Calculated properties

We ran DFT-r2SCAN on WIrO4 (P-6m2) (remark: doubtful: it includes the strain energy of another functional's geometry) and found that its E_f is -0.87 eV/atom.
When Ag2InVF7 (Imma) is calculated with PBE+U, the E_f is -2.31 eV/atom.
When CuCo2CrO4 (C2/m) is calculated with DFT (LDA) (remark: doubtful: it includes the strain energy of another functional's geometry), the E_f is -1.13 eV/atom.
When NaNiF3 (Cmcm) is calculated with WC (remark: doubtful: it includes the strain energy of another functional's geometry), the E_f is -2.08 eV/atom.
We ran r²SCAN+rVV10 on SnHf2SiO8 (Cmm2) and found that its E_f is -3.02 eV/atom.
When SrSnHfTiO6 (F-43m) is calculated with DFT-PBEsol, the E_f is -2.90 eV/atom.
When ZnSc2TiO6 (R3) is calculated with DFT-PBE (remark: doubtful: it includes the strain energy of another functional's geometry), the E_f is -2.92 eV/atom.
When CsCaIBr2 (P4/mmm) is calculated with r²SCAN+D3(BJ) (remark: doubtful: it includes the strain energy of another functional's geometry), the E_f is -2.31 eV/atom.
When calomel (mercurous chloride) is calculated with optB88-vdW, the E_f is -0.70 eV/atom. As measured, it has a formation enthalpy of -265 kJ/mol for Hg2Cl2 (298 K).
We ran DFT-r2SCAN on ZrHfO4 (P4/mmm) and found that its E_f is -3.71 eV/atom.
We ran MACE-MPA-0 (machine-learned potential) on PtFe (Pm-3m) (remark: not the ground state) and found that its E_f is -0.07 eV/atom. In experiments on PtFe (P4/mmm), the formation enthalpy is -46 kJ/mol (high-temperature direct synthesis calorimetry).
We ran DFT-PBEsol on CuAuTe2 (R-3m) and found that its E_f is 0.00 eV/atom.
When MgZnCl4 (C2/m) is calculated with DFT (LDA) (remark: doubtful: it includes the strain energy of another functional's geometry), the E_f is -1.67 eV/atom.
When KCuMoN2 (P-4m2) is calculated with PET-OMat-S (machine-learned potential), the E_f is 0.02 eV/atom.
When Gd3Mn6Co5B4 (P6/mmm) is calculated with PBE+U, the E_f is -0.21 eV/atom.
We ran DFT-PBE on ordered NiGe0.5Si0.5 (P21/m) and found that its E_f is -0.40 eV/atom.
When TiPtS2Se2 (P3m1) is calculated with PBE+D3(BJ), the E_f is -0.80 eV/atom.
When LiInPCl (R3m) is calculated with PBE+D3(BJ), the E_f is -0.81 eV/atom.
When YGe2NbO8 (I-4) is calculated with DFT-PBE (remark: doubtful: it includes the strain energy of another functional's geometry), the E_f is -2.25 eV/atom.
We ran DFT-PBE on ordered Hf0.5Ti0.5Ga2 (Pmmm) and found that its E_f is -0.29 eV/atom.
When In3Mn3V2O14 (P31m) is calculated with PBE+U, the E_f is -1.82 eV/atom.
We ran DFT (LDA) on HfTaNb2N4 (P2/m) and found that its E_f is -1.61 eV/atom.
We ran DFT-PBE on Y4PO4Cl (C2/m) and found that its E_f is -2.96 eV/atom.
We ran revTPSS on ordered ZnTe0.75Se0.25 (Pm-3m) (remark: doubtful: it includes the strain energy of another functional's geometry) and found that its E_f is -0.19 eV/atom.